Cs2Ni3S4 in Fmmm was studied in HSE06, where its computed band gap equals 2.42 eV.
Within HSE06, AgSbTe in C2/m is found to have a computed band gap of 0.00 eV.
TlCu3S2 in C2/m was studied in HSE06, where its computed band gap equals 1.14 eV.
Within r²SCAN, VNi in P4/mmm is found to have a computed band gap of 0.00 eV.
V2OF8 in P2/c was studied in HSE06, where its computed band gap equals 4.00 eV.
LiBi2Cl7 in P-1 was studied in HSE06, where its computed band gap equals 4.13 eV.
Within HSE06, Ag2HgSiSe4 in Pmn21 is found to have a computed band gap of 1.01 eV.
K2TeCl6 in P21/c was studied in HSE06, where its computed band gap equals 3.43 eV.
Within r²SCAN, Sc3Ir2In3 in P-62m is found to have a computed band gap of 0.00 eV.
Within r²SCAN, DyMn6Sn6 in P6/mmm (remark: 4f levels left out) is found to have a computed band gap of 0.00 eV.
Within r²SCAN, Sc3GeS2 in Immm is found to have a computed band gap of 0.00 eV.
Within evGW0, SbF3 in Ama2 is found to have a computed band gap of 7.83 eV. As measured, it has an optical gap of 4.3 eV (UV-vis-NIR absorption edge).
ZrV2O7 in Pa-3 was studied in HSE06, where its computed band gap equals 4.14 eV. When it is measured, the optical gap is 2.05 eV (ceramic, 298 K, UV-vis absorption).
AgHg4 in Im-3m was studied in r²SCAN, where its computed band gap equals 0.00 eV.
Within HSE06, Y2Si2O7 in Fd-3m is found to have a computed band gap of 6.74 eV.
Within HSE06, farringtonite Mg3(PO4)2 in P21/c is found to have a computed band gap of 7.13 eV.
Within r²SCAN, Ca3PCl3 in Pm-3m is found to have a computed band gap of 2.16 eV.
Within r2SCAN+rVV10, NaAlS2 in I-42d is found to have a computed band gap of 4.30 eV.
ScSeS in P-1 was studied in G0W0 with spin-orbit coupling, where its computed band gap equals 1.94 eV.
Within r²SCAN, Mn3ZnC in Pm-3m is found to have a computed band gap of 0.00 eV.
CuNi3O6 in P1 was studied in r²SCAN, where its computed band gap equals 0.26 eV.
Th3N4 in R-3m was studied in HSE06, where its computed band gap equals 2.39 eV. As measured, it has a band gap of 1.7 eV.
Within HSE06, Ca3CdO4 in Cmmm is found to have a computed band gap of 4.19 eV.
SiI2Cl in C2/m was studied in HSE06, where its computed band gap equals 4.25 eV.
Ca3NBr3 in P21/m was studied in HSE06, where its computed band gap equals 3.74 eV.
Within HSE06, Bi3InSe6 in R3m is found to have a computed band gap of 0.82 eV. Experiment gives Bi1.5In0.5Se3 (alloy, R-3m) a band gap of 0.6 eV (film, optical).
CdGaAlTe4 in I-4 was studied in HSE06, where its computed band gap equals 2.07 eV.
ordered GaTe0.25Se0.75 in P63mc was studied in HSE06, where its computed band gap equals 1.44 eV.
Within r2SCAN+U, V4O5 in I4/m is found to have a computed band gap of 0.73 eV.
Ti3SnO8 in P2 was studied in r²SCAN, where its computed band gap equals 2.85 eV.
Ba2ZnTeO6 in Fm-3m was studied in HSE06, where its computed band gap equals 2.62 eV. When Ba2ZnTeO6 (12-layer polytype, R-3m) is measured, the band gap is 3.52 eV (powder, UV-visible absorption).
Rh2Ge3 in R-3c was studied in r²SCAN, where its computed band gap equals 0.00 eV.